Simulation summary

thenardite (sodium sulphate) in Fddd was studied in PBE0 (remark: of the electrons alone, at long wavelengths), where its refractive index equals 1.46 and its birefringence equals 0.0147. Measurements on it find a refractive index of 1.477 (at 589 nm, 293 K) and a size of the birefringence of 0.013 (thenardite).

Within hybrid DFT (HSE06), inverse spinel magnesium ferrite in Imma (on the r2SCAN+D4 structure) (remark: on the structure from r²SCAN+D4, of the electrons alone, at long wavelengths) is found to have a refractive index of 2.17 and a birefringence of 0.0742. In experiments on MgFe2O4 (spinel, Fd-3m), the refractive index is 2.38 (at 589 nm).

Within r²SCAN+D3, natisite-type GeLi2O5Ti (remark: of the electrons alone, at long wavelengths) is found to have a refractive index of 1.88 and a birefringence of 0.0758.

Within r²SCAN0, alpha-KNO3 in Pnma (remark: of the electrons alone, at long wavelengths) is found to have a refractive index of 1.42 and a birefringence of 0.149. As measured, KNO3 (Pnma) has a refractive index of 1.44 (orthorhombic nitre, at 589 nm, mean refractive index) and a size of the birefringence of 0.172 (niter, single crystal, at 589 nm).

barium tetratitanate (BaTi4O9) in Pmmn was studied in revPBE+D3 (remark: of the electrons alone, at long wavelengths), where its refractive index equals 2.38 and its birefringence equals 0.0768. When BaTi4O9 (Pmmn) is measured, the refractive index is 2.38 (orthorhombic, at 589 nm, least principal value).

aragonite calcium carbonate (on the r2SCAN+rVV10 structure) was studied in DFT (r2SCAN) (remark: of the electrons alone, at long wavelengths), where its refractive index equals 1.67 and its birefringence equals 0.161. In the lab, it shows a refractive index of 1.633 (aragonite, single crystal, at 589 nm, mean of the principal indices) and a size of the birefringence of 0.155 (aragonite, at 589 nm).

Within revPBE+D3, ilmenite-type nickel(II) titanate (remark: D3 may have made this false; of the electrons alone, at long wavelengths) is found to have a refractive index of 2.91 and a birefringence of 0.0510.

Within r²SCAN0, Sr2AlNbO6 in Fm-3m (remark: of the electrons alone, at long wavelengths) is found to have a refractive index of 1.96 and a birefringence of 0.000.

Within DFT-PBE, chalcopyrite zinc germanium phosphide in I-42d (remark: of the electrons alone, at long wavelengths) is found to have a refractive index of 3.50 and a birefringence of 0.0531. In the lab, ZnGeP2 (I-42d) shows a refractive index of 3.09 (chalcopyrite) and a size of the birefringence of 0.04 (chalcopyrite, approximate).

Within PBE+D3, corundum-type Mg4O9Ta2 (remark: of the electrons alone, at long wavelengths) is found to have a refractive index of 1.95 and a birefringence of 0.0215.

(NH4)6Sb4(SO4)3F12 in P3 was studied in revPBE+D3 (remark: of the electrons alone, at long wavelengths), where its refractive index equals 1.61 and its birefringence equals 0.0186.

Within B3LYP, lithium metagermanate (Li2GeO3) in Cmc21 (remark: of the electrons alone, at long wavelengths) is found to have a refractive index of 1.66 and a birefringence of 0.0320. In experiments on it, the refractive index is 1.73 (orthorhombic, at 589 nm, single value).

Within r²SCANh, B1 lithium hydride (remark: of the electrons alone, at long wavelengths) is found to have a refractive index of 1.95 and a birefringence of 0.000. In experiments on LiH (Fm-3m), the refractive index is 1.9847 (at 589.2 nm, 298 K, prism refraction).

Ca2ZnSi2O7 in P-421m was studied in DFT-PBE (remark: of the electrons alone, at long wavelengths), where its refractive index equals 1.74 and its birefringence equals 0.0109. In the lab, it shows a refractive index of 1.6718 (hardystonite, at 589 nm, in the basal plane).

Within B3LYP, potassium dimolybdate (K2Mo2O7) in P-1 (remark: of the electrons alone, at long wavelengths) is found to have a refractive index of 1.70 and a birefringence of 0.186.

Within DFT (r2SCAN), chalcopyrite cadmium silicon arsenide (on the r2SCAN+rVV10 structure) (remark: of the electrons alone, at long wavelengths) is found to have a refractive index of 3.36 and a birefringence of 0.0164.

Within r²SCAN0, BaSm2ZnO5 in Pnma (remark: of the electrons alone, at long wavelengths) is found to have a refractive index of 1.97 and a birefringence of 0.0211.

chalcostibite copper antimony disulfide was studied in PBE+D3 (remark: of the electrons alone, at long wavelengths), where its refractive index equals 3.86 and its birefringence equals 0.196.

Within r²SCAN+D3, celestine (SrSO4) in Pnma (remark: of the electrons alone, at long wavelengths) is found to have a refractive index of 1.64 and a birefringence of 0.0120. Measurements on it find a refractive index of 1.62 (celestite, at 589 nm, single value) and a size of the birefringence of 0.009 (celestite, single crystal, at 589 nm).

CsCl-type thallium(I) chloride (on the r2SCAN+rVV10 structure) was studied in r²SCAN+rVV10 with independent particles and HSE06's gap, at 589 nm, where its refractive index equals 2.41 and its birefringence equals 0.000. Measurements on it find a refractive index of 2.247 (at 589 nm).

Within r²SCAN+U with independent particles and HSE06's gap, at long wavelengths, nickel orthoborate kotoite (on the r2SCAN+U structure) is found to have a refractive index of 1.86 and a birefringence of 0.0334.

rock-salt lithium bromide was studied in PBE+D3 (remark: of the electrons alone, at long wavelengths), where its refractive index equals 1.88 and its birefringence equals 0.000. Experiment gives it a refractive index of 1.784 (at 589.3 nm).

chalcopyrite silver thiogallate was studied in r²SCAN+D3 (remark: of the electrons alone, at long wavelengths), where its refractive index equals 2.50 and its birefringence equals 0.0669. Experiment gives it a refractive index of 2.32 (chalcopyrite) and a size of the birefringence of 0.053 (single crystal, negative (ne < no)).

Within BLYP, BaCuO5Sm2 in Pnma (remark: of the electrons alone, at long wavelengths) is found to have a refractive index of 2.52 and a birefringence of 0.505.

2H-tin disulfide was studied in HSE06+D3 (remark: of the electrons alone, at long wavelengths), where its refractive index equals 2.61 and its birefringence equals 0.385. Experiment gives it a refractive index of 2.85 (at 589 nm, middle principal value) and a size of the birefringence of 0.69 (CdI2 type, single crystal, at 690 nm).

Within RPBE, B1 potassium chloride (remark: of the electrons alone, at long wavelengths) is found to have a refractive index of 1.47 and a birefringence of 0.000. Measurements on it find a refractive index of 1.4904 (at 589 nm, 293 K, relative to air).

T′-neodymium cuprate in I4/mmm (on the r2SCAN structure) was studied in r²SCAN with independent particles and HSE06's gap, at long wavelengths, where its refractive index equals 2.25 and its birefringence equals 0.431.

Within DFT (r2SCAN), cubic magnesium germanide (remark: of the electrons alone, at long wavelengths) is found to have a refractive index of 3.55. When it is measured, the refractive index is 3.73.

B1 lead selenide was studied in DFT (r2SCAN) (remark: of the electrons alone, at long wavelengths), where its refractive index equals 4.13 and its birefringence equals 0.000. Experiment gives it a refractive index of 4.74 (at 10420 nm).

Within revPBE, BaO12Sm2Ti4 in Pm (remark: of the electrons alone, at long wavelengths) is found to have a refractive index of 2.38 and a birefringence of 0.103.

Within r²SCAN+U+rVV10 with independent particles and r²SCAN+U+rVV10's gap, at 589 nm, cobalt bromide (CoBr2) in P-3m1 (on the r2SCAN+U+rVV10 structure) is found to have a refractive index of 2.22 and a birefringence of 0.0836.

Within DFT-PBEsol, potassium titanyl arsenate (KTiO(AsO4)) in Pna21 (remark: of the electrons alone, at long wavelengths) is found to have a refractive index of 1.95 and a birefringence of 0.131. Experimentally, it has a size of the birefringence of 0.0863 (at 1064 nm).